{"compound": "ScTaGe", "space_group": "#139", "method": "r2SCAN meta-GGA", "remark": "the magnetic order is undecided", "highest magnetic moment on any atom [μB]": 0.18, "saturation magnetic polarisation Js [T]": 0.00, "abs((N_↑ − N_↓)/(N_↑ + N_↓)) at EF [%]": 0.00, "energy change from FM to the most stable non-FM ordering [meV per magnetic atom]": -3}
{"compound": "AuScO2", "space_group": "#194", "method": "r2SCAN meta-GGA", "K0 [GPa]": 150}
{"compound": "Cu2NiGe(010)", "space_group": "#59", "method": "the study of adsorption in HSE06+D4 (starting from r²SCAN's structures)", "hydrogen adsorption energy E_ads at the HSE06-D4 level [eV]": -0.58}
{"compound": "Sr5Si2N6(11-1)", "space_group": "#12", "method": "r2SCAN meta-GGA", "IP [eV]": 1.88}
{"compound": "CuGaHfS3", "space_group": "#63", "method": "HSE06 hybrid DFT", "theoretical band gap [eV]": 1.35}
{"compound": "TaSn2", "space_group": "#70", "method": "DFT (PBEsol)", "average volume per atom [A^3/atom]": 21.9, "experimental value": "volume 22.04 Å³/atom (diffraction)"}
{"compound": "PtRuP8F24", "space_group": "#38", "method": "HSE06+D3", "net spin moment [μB/atom]": 0.00}
{"compound": "Ti4Sn2O9", "space_group": "#150", "method": "r2SCAN meta-GGA", "calculated density [g/cm³]": 4.52, "ΔE vs. competing phases [meV atom⁻¹]": 113, "atomisation energy per atom [eV/atom]": 6.12, "total density of states (TDOS) at EF [per eV per atom]": 0.35}